First-principles data

According to MN15, 3R-WS$_{2}$ has a calculated smallest direct gap of 3.894 eV. As measured, WS2 (R3m) has a smallest direct gap of 2.06 eV (3R, 77 K, A exciton transition energy, exciton binding not added). According to PET-OMat-S (machine-learned potential), Sc4PTe4 (I4/m) has a volume of 26.6 Å³/atom. According to DFT-PBEsol, Mn$_{3}$N$_{2}$ (I4/mmm, #139) (+1% equibiaxial strain in (001)) (remark: not the ground state) has a density of states within about 0.2 eV of the Fermi level of 0.703 states/eV per atom, a spin polarisation near the Fermi level of -34.83 %, a largest spin moment on one atom of 2.708 μB, a magnetocrystalline anisotropy (positive for an easy axis) of -0.189 meV/atom, a magnetocrystalline anisotropy per volume (positive for an easy axis) of -3.229 MJ/m³ and an orbital moment of the most magnetic element of -0.001 μB. Experiment gives unstrained Mn3N2 (I4/mmm) an ordered moment of 3.4 μB (for Mn, 11 K, neutron powder diffraction). At the optB88-vdW level, BaPdS$_{2}$ (Cmcm, #63) shows a volume of 26.0 Å³/atom. At the r2SCANh level, CoMn2TaO6 (P1) shows a net moment of 0.20 μB/atom. According to DFT-PBEsol, LaAgO$_{2}$ (P6$_{3}$/mmc, #194) (at the lattice parameters of GdAgO$_{2}$) has a mean distance to the nearest neighbour of 2.062 Å and a mean distance from the La site to its 6 nearest neighbours of 2.327 Å. At the DFT-PBEsol level, Rb$_{5}$CuBiP (R3m, #160) shows a mean electron mass of 0.17 m_e. According to rVV10, C4H20Cl6Ir2O6 (P-1) (-0.8% biaxial strain in the (001) plane) has an energy relative to the unstrained cell of 0.156 meV/atom and a mean in-plane stress, positive in tension of -0.223 GPa. According to PBEsol+SOC, U$_{4}$Te$_{3}$O$_{4}$ (I4/mmm, #139) (+4.5% uniaxial deformation along [001]) has a net moment of 0.75 μB/atom. At the r2SCAN+rVV10 level, Ir$_{2}$Rh$_{3}$Pt$_{2}$ (C2/m, #12) (remark: doubtful: it includes the strain energy of another functional's geometry) shows an energy of formation of 0.00 eV/atom. At the DFT-r2SCAN level, rutile VO$_{2}$ (P4$_{2}$/mnm, #136) (+2.4% shear deformation between [110] and [001]) shows a net moment of 0.33 μB/atom. At the DFT-r2SCAN level, Cr4Cu2CN (Pmm2) (+1.5% uniaxial strain along [001]) (remark: doubtful) shows a density of states within about 0.2 eV of the Fermi level of 0.697 states/eV per atom, a spin polarisation near the Fermi level of -13.96 % and a largest spin moment on one atom of 2.494 μB. According to DFT-PBEsol, TbCuC$_{2}$ (Amm2, #38) has a density of 8.419 g/cm³, a mean distance to the nearest neighbour of 1.837 Å, a lattice constant a of 3.496 Å, a lattice constant b of 4.498 Å, a lattice constant c of 6.183 Å and a mean distance from the Cu site to its 4 nearest neighbours of 1.995 Å. At the DFT-HSE06 level, Sr$_{2}$Cu$_{3}$O$_{5}$ (Cmmm, #65) (under biaxial strain of +2% in the (010) plane, other dimensions fixed) shows a density of states within about 0.2 eV of the Fermi level of 0.260 states/eV per atom, an energy relative to the unstrained cell of 7.149 meV/atom and a mean in-plane stress, positive in tension of 4.086 GPa. According to WC, InS (I4/mmm, #139) (at 1 GPa) has a density of states within about 0.2 eV of the Fermi level of 0.037 states/eV per atom. At the DFT (LDA) level, AgSbS$_{2}$ (Pnma, #62) (remark: doubtful: it includes the strain energy of another functional's geometry) shows an energy of formation of -0.24 eV/atom. Experimentally, AgSbS2 (phase not stated) has a formation enthalpy of -103 kJ/mol (298 K, EMF). According to WC, LaAg7O12 (Im-3) (remark: doubtful: it includes the strain energy of another functional's geometry) has an energy of formation of -0.59 eV/atom. At the DFT-r2SCAN level, chalcopyrite CuBSe$_{2}$ (+0.5% equibiaxial strain in (100)) shows a median energy of the optical transitions of 5.011 eV, an energy relative to the unstrained cell of 0.372 meV/atom and a mean in-plane stress, positive in tension of 0.747 GPa. At the TM level, ZnNbF$_{6}$ (Fm$\bar{3}$m, #225) (under biaxial strain of -1.5% in the (001) plane, other dimensions fixed) (remark: doubtful: the average over energy may be far from the value at the Fermi level itself, and can even change the other way) shows a density of states within about 0.2 eV of the Fermi level of 1.813 states/eV per atom. According to WC, CoGaAl (P4$_{2}$/mmc, #131) (+3% uniaxial deformation along [001]) has a density of states within about 0.2 eV of the Fermi level of 0.533 states/eV per atom. According to DFT-PBEsol, SnSi$_{5}$ (P3m1, #156) has a density of states within about 0.4 eV of the Fermi level of 0.110 states/eV per atom. According to DFT-r2SCAN, Ni$_{2}$AgSn$_{6}$ (C2/m, #12) has a density of 8.007 g/cm³, a mean distance to the nearest neighbour of 2.665 Å, a lattice constant a of 12.94 Å, a lattice constant b of 4.189 Å, a lattice constant c of 9.142 Å and a β of the conventional cell of 128.3 °. According to MS-PBEl, Mg2CuAl (P63/mmc) has a density of states within about 0.2 eV of the Fermi level of 0.311 states/eV per atom. According to GW (G₀W₀@r2SCAN), Y$_{3}$NbO$_{7}$ (Cmcm, #63) has a calculated smallest direct gap of 4.908 eV. According to r2SCAN+rVV10, PbSnS2 (Amm2) (+2% biaxial strain in the (001) plane) (remark: doubtful: the k-points may have missed a band edge, or a crossing of bands) has a mean electron mass of 0.22 m_e. At the MACE-MPA-0 (machine-learned potential) level, YO$_{3}$ (Cmcm, #63) shows a volume of 11.9 Å³/atom. At the PET-OMat-S (machine-learned potential) level, Au$_{9}$In$_{4}$ (P$\bar{4}$3m, #215) (-1.5% equibiaxial strain in (001)) shows a volume of 19.5 Å³/atom. Measurements on unstrained Au9In4 (P-43m) find a volume of 18.34 Å³/atom (diffraction). At the TASK level, Ba2RuFeO6 (Fm-3m) shows a density of states within about 0.2 eV of the Fermi level of 0.856 states/eV per atom, a spin polarisation near the Fermi level of 23.33 % and a largest spin moment on one atom of 4.110 μB. At the DFT (LDA) level, Ru2VO6 (P42/mnm) shows a density of states within about 0.4 eV of the Fermi level of 0.613 states/eV per atom. According to DFT (LDA), YScTi$_{4}$Co$_{2}$ (Pm, #6) (at 5 GPa) (remark: doubtful: the average over energy may be far from the value at the Fermi level itself, and can even change the other way) has a density of states within about 0.2 eV of the Fermi level of 1.252 states/eV per atom. According to revTPSS, Co$_{2}$NbGe$_{2}$ (P4/mbm, #127) (remark: doubtful) has a density of states within about 0.2 eV of the Fermi level of 0.789 states/eV per atom. At the WC level, NaIn3P2Te2 (P-4m2) (remark: doubtful: the gap is so narrow that the bands may be inverted) shows a mean electron mass of 0.09 m_e.